DFT results

Formula & Symmetry & Theory & Result & expt. \\
\hline
ScBiO$_3$ & Cc & PBEsol & average volume per atom 13.5 Å3/atom & ScBiO3 (C2): volume 13.73 Å³/atom (diffraction) \\
CuSbTe2 & P3m1 & r2SCAN & average DOS within approximately ±0.2 eV of the Fermi level 0.411 states/eV per atom; mean Fermi speed 4.289 10⁵ m/s & - \\